First-principles data

We ran LDA on L12 AgCu<sub>3</sub> and found that its volume is 12.2 Å³/atom.

When SrCdF<sub>4</sub> [I4<sub>1</sub>/a] is calculated with GGA-PBEsol, the volume is 14.6 Å³/atom.

When ZrRuZn [P-62m] is calculated with optB86b-vdW, the volume is 16.5 Å³/atom.

We ran PET-MAD-S 1.6 (machine-learned potential) on CaAu<sub>2</sub>Ga<sub>3</sub> [P6/mmm] and found that its volume is 19.5 Å³/atom.

We ran r²SCAN on Ag2BaSrSb2 [P-4m2] and found that its volume is 33.7 Å³/atom.

We ran r2SCAN+D3(BJ) on CuLaO2 [R-3m] and found that its volume is 13.3 Å³/atom.

We ran r²SCAN on Hf2CAs [R3m] and found that its volume is 15.9 Å³/atom.

We ran GGA-PBEsol on Ba2AgP [R-3m] and found that its volume is 36.8 Å³/atom.

As measured, InN (P63mc) has a volume of 15.39 Å³/atom (diffraction). When rocksalt indium nitride [Fm-3m] is calculated with optB88-vdW, the volume is 13.0 Å³/atom.

When PdAuAgCu [P4mm] is calculated with GGA-PBEsol, the volume is 14.9 Å³/atom.

When SrZn3Ga [I4mm] is calculated with r2SCAN+D3(BJ), the volume is 19.6 Å³/atom.

In the lab, Sb2Te3 (R-3m) shows a volume of 31.24 Å³/atom (diffraction). When rhombohedral antimony telluride is calculated with MACE-MPA-0+D3(BJ) (machine-learned potential), the volume is 31.5 Å³/atom.

We ran GGA-PBEsol on TaAlIr<sub>3</sub> [Cmcm] and found that its volume is 14.7 Å³/atom.

We ran MACE-MPA-0 (machine-learned potential) on SrCaZrPbO6 [R3] (-1.6% uniaxial strain along [1-100]) and found that its volume is 14.5 Å³/atom.

We ran BLYP on K<sub>2</sub>TiRuC<sub>6</sub> [Fm-3m] and found that its volume is 14.8 Å³/atom.

We ran GGA-PBEsol on Ti2TaMoNb2C6 [C2] (-1.5% biaxial strain in the (001) plane) and found that its volume is 10.3 Å³/atom.

When Sc<sub>3</sub>CuRh<sub>2</sub>Ga<sub>3</sub> [P-62m] is calculated with GGA-PBEsol, the volume is 16.1 Å³/atom.

When Li<sub>3</sub>Sc<sub>3</sub>Ag<sub>3</sub>Al<sub>2</sub>Ga [Imm2] ((001) biaxial strain, ε = +0.5%) is calculated with GGA-PBEsol, the volume is 16.4 Å³/atom.

We ran r2SCAN+D3(BJ)-ATM on Mg<sub>2</sub>Zn<sub>3</sub>S<sub>5</sub> [I4/mmm] and found that its volume is 16.6 Å³/atom.

We ran GGA-PBEsol on La3P2Se [C2/m] and found that its volume is 26.9 Å³/atom.

We ran CHGNet 0.3.0+D3(BJ) (machine-learned potential) on nitrogen [P4<sub>2</sub>/mnm] and found that its volume is 20.1 Å³/atom.

When Cd<sub>4</sub>STe<sub>3</sub> [C2/m] is calculated with PET-OMat-S (machine-learned potential), the volume is 27.0 Å³/atom.

When HfSnS<sub>2</sub>Te<sub>2</sub> [P3m1] is calculated with rev-vdW-DF2, the volume is 27.7 Å³/atom.

We ran HSE on In<sub>3</sub>Al<sub>3</sub>N<sub>2</sub>As<sub>4</sub> [P3m1] and found that its volume is 21.0 Å³/atom.